| formula | symmetry | case | functional | remark | result | measured |
|---|---|---|---|---|---|---|
| In$_4$N$_2$PAs | I$\bar{4}$, tetragonal | +1.5% biaxial strain in the (001) plane | r²SCAN | - | out-of-plane strain ε$_⊥$ for the (001) orientation -1.978 % | - |
| silver indium antimonide AgInSb | Fmmm, orthorhombic | - | vdW-DF-C09 | - | calculated energy gap 0.00 eV | - |
| Ta-Nb-Mo-Al compound TaNb$_2$Mo$_3$Al$_2$ | C2, monoclinic | - | GGA-PBEsol | - | lowest ω$_{opt}$(Γ) (< 0 if imaginary) 105.2 cm⁻¹; electron-phonon coupling parameter 0.838; 300 K electron mean free path 1.540 nm | - |
| Al1 Ga2 In1 Sb4 | Amm2 | - | r²SCAN | - | enthalpy of formation -0.23 eV/atom | - |
| Ru-Cu-Al compound Ru$_3$CuAl$_4$ | P4/mmm, tetragonal | - | r2SCAN+SOC | - | electronic density of states near the Fermi level (within about 0.2 eV) 0.333 states/eV per atom | - |
| hcp gold | - | - | SG4 | without LO-TO splitting | top zone-centre optical mode 148 cm⁻¹ | - |
| K2Cd2SnTe4 | C2/m | - | PET-MAD-S 1.6 (machine-learned potential) | without LO-TO splitting | top zone-centre optical mode 163 cm⁻¹ | - |
| magnesium mercury oxide Mg$_3$HgO$_4$ | Pmmm, orthorhombic | - | HSE | - | mass density 6.486 g/cm3; average nearest-neighbor distance ⟨d$_{NN}$⟩ 2.122 Å; a-axis length 3.096 Å; b 4.379 Å; lattice parameter c 6.373 Å; average nearest-neighbor distance at the 6-coordinate Hg site 2.330 Å | - |
| LiAg$_2$SbS$_4$ | I$\bar{4}$, tetragonal | - | PET-OMat-S (machine-learned potential) | - | enthalpy of formation -0.37 eV/atom | - |
| Ga4AlP2Bi2Sb | Cm | - | PET-MAD-S 1.6 (machine-learned potential) | - | transverse acoustic velocity v$_T$ in polycrystalline form 2.421 km s⁻¹; θ$_D$ from elastic constants 269.3 K | - |
| MgPbSn2Te4 | P2/m | +4.5% biaxial strain in the (001) plane, other dimensions held | PET-MAD-S 1.6 (machine-learned potential) | without LO-TO splitting | top zone-centre optical mode 146 cm⁻¹ | - |
| wurtzite-stannite Cu$_2$HgGeS$_4$ | Pmn2$_1$, orthorhombic | - | HISS | - | mean atomic volume 19.9 A^3/atom | Cu2HgGeS4 (I-42m): volume = 19.84 Å³/atom (diffraction) |
| lithium lanthanum telluride LiLaTe$_2$ | P$\bar{3}$m1, trigonal | - | GGA-PBEsol | - | elastic constant C$_{13}$ 12.37 GPa; elastic constant C$_{33}$ 59.10 GPa; elastic constant C$_{44}$ 17.63 GPa; Hill-averaged Poisson ratio 0.239; polycrystalline longitudinal sound velocity 3.189 km s⁻¹; transverse acoustic velocity v$_T$ in polycrystalline form 1.868 km s⁻¹ | - |
| SrFe2S4 | I4/m | - | SevenNet-l3i5 (machine-learned potential) | - | lowest ω$_{opt}$(Γ) (< 0 if imaginary) 19.90 cm⁻¹ | - |
| In$_2$Al$_2$NP$_3$ | Pmm2, orthorhombic | +1.5% uniaxial strain along [010] | GGA-PBEsol | - | mean atomic volume 19.9 A^3/atom | - |
| tetraarsenic triselenide (As$_4$Se$_3$) | R$\bar{3}$m, rhombohedral | at 6 GPa | r2SCAN+D4 | - | mean atomic volume 20.4 A^3/atom | - |
| ZnTe | P6422 | - | HSE | - | calculated minimum direct band gap 1.279 eV | ZnTe (F-43m): band gap = 2.26 eV (298 K) |
| barium lanthanum hafnium oxide BaLa$_2$HfO$_6$ | R3, rhombohedral | - | r2SCAN+D3(BJ) | - | low-frequency dielectric constant 18.8 | - |
| Hf$_2$ZrSe$_4$Te$_2$ | P3m1, trigonal | at 1 GPa | rVV10 | - | electronic density of states near the Fermi level (within about 0.2 eV) 0.231 states/eV per atom | - |
| CuInAl$_3$GaSe$_8$ | R3m, rhombohedral | - | r²SCAN | - | mass density 5.185 g/cm3; average nearest-neighbor distance ⟨d$_{NN}$⟩ 2.515 Å; a-axis length 7.575 Å; lattice parameter c 18.58 Å; average nearest-neighbor distance at the 4-coordinate Se site 2.562 Å | - |
| InB$_6$P$_7$ | Imm2, orthorhombic | - | r2SCAN+D3(BJ)-ATM | - | mean atomic volume 13.0 A^3/atom | - |
| Co-Cu-Ag compound CoCuAg$_8$ | Cmmm, orthorhombic | - | PBEsol+SOC | not the ground state | magnetic moment per atom 0.14 Bohr magnetons per atom | - |
| ZnCd$_3$SSe$_2$Te | Cm, monoclinic | - | r²SCAN | - | average electron effective mass 0.11 m_e | - |
| In$_2$AlGaP$_3$As | Cm, monoclinic | +0.5% biaxial strain in the (010) plane | r²SCAN | - | a-axis length 8.142 Å; b 8.051 Å; lattice parameter c 5.787 Å; mass density 4.326 g/cm3; average nearest-neighbor distance ⟨d$_{NN}$⟩ 2.446 Å; min. Al–1NN distance 2.400 Å | - |
| MgLaNO | P4/mmm | - | r2SCANh | - | calculated energy gap 1.26 eV | - |
| MgHf3N4 | Pm-3m | +2.4% shear strain between [001] and [110] | LDA | - | calculated energy gap 0.00 eV | - |
| calcium tin lead sulfide CaSnPb$_3$S$_5$ | Imm2, orthorhombic | - | r2SCAN+rVV10 | - | enthalpy of formation -1.03 eV/atom | - |
| Cd$_3$Mg$_4$S$_6$Se | R3m, rhombohedral | - | r²SCAN | - | enthalpy of formation -1.27 eV/atom | - |
| yttrium aluminum nitride Y$_3$AlN | Pm$\bar{3}$m, cubic | - | GGA-PBEsol | - | mean atomic volume 21.1 A^3/atom | - |
| magnesium yttrium scandium phosphide MgY$_2$ScP | P4/mmm, tetragonal | - | HISS | without LO-TO splitting | top zone-centre optical mode 464 cm⁻¹ | - |
| AuCu2Sn | I-4m2 | - | LDA | - | enthalpy of formation 0.00 eV/atom | - |
| Y$_3$Si$_2$N$_3$O$_4$ | I$\bar{4}$m2, tetragonal | - | HSE | - | average electron effective mass 0.43 m_e | - |